First-principles data

- CGeSi14 (No. 111): PET-MAD-S 1.6 (machine-learned potential) Voigt–Reuss–Hill shear modulus 63.04 GPa, polycrystalline Young's modulus (Hill) 155.1 GPa, elastic constant C11 157.8 GPa, elastic constant C12 64.93 GPa, elastic constant C13 64.12 GPa, elastic constant C33 159.6 GPa
- SrLaCuO4 (No. 107): DFT (LDA) crystal density 6.745 g/cc, avg. NN distance rNN 2.067 angstrom, cell length a 3.783 angstrom, unit-cell parameter c 12.18 angstrom, ⟨dNN⟩ (La site, 9-fold coordination) 2.569 angstrom
- In2PSb (No. 115): PET-OMAD-S (machine-learned potential) (remark: without LO-TO splitting) ω_max(Γ) 208 cm^-1
- osbornite (TiN), -1% uniaxial strain along [001]: GFN1-xTB (tight binding) strain energy per atom 0.731 meV per atom, uniaxial stress σ (positive in tension) -2.797 GPa
- Na2PtC2 (No. 164): DFT (PBE) volume per atom 18.8 Å^3/atom
- MoZr4N5 (No. 71): DFT (r2SCAN) DOS near EF (about ±0.2 eV) 0.413 states/eV per atom
- YOI (No. 129), on the lattice of LaOI: DFT (PBE) calculated band gap 3.28 eV
- Hf4CN3 (Cmmm), +1% biaxial strain in the (100) plane: TPSS calculated band gap 0.00 eV
- ScAu2FeO4 (No. 12), -0.5% biaxial strain in the (001) plane: SevenNet-0 (machine-learned potential) volume per atom 13.5 Å^3/atom
- MgCu2VO4 (No. 187), -0.5% biaxial strain in the (0001) plane: PET-OMAD-S (machine-learned potential) strain energy per atom 0.379 meV per atom, average in-plane normal stress (+ tensile, − compressive) -1.163 GPa
- cubic PbHfO3: DFT (LDA) calculated minimum vertical band gap 2.380 eV [observed: PbHfO3 (perovskite, Pbam): band gap 3.4 eV (optical measurement)]
- Mn3SnAs4O16 (No. 6): PBE+U net magnetic moment μ 0.54 μB per atom
- DyPtBi (No. 216), +2.4% biaxial strain in the (001) plane: DFT (PBEsol) calculated band gap 0.00 eV
- WMo3Te8 (No. 44), -2.4% biaxial strain in the (010) plane: rVV10 average in-plane normal stress (+ tensile, − compressive) -3.579 GPa
- AgInP2C2 (No. 164), at 3 GPa: DFT (PBE) volume per atom 14.5 Å^3/atom
- SrFeO2 (P4/mmm): PW91 DOS(EF) 0.933 states/eV per atom, avg. Fermi velocity vF 1.538 10⁵ m/s, spin polarization near the Fermi level -99.88 %, maximum local spin moment 3.557 μ_B [observed: ordered moment 3.6 μB (for Fe, at 10 K, by neutron diffraction, on a powder)]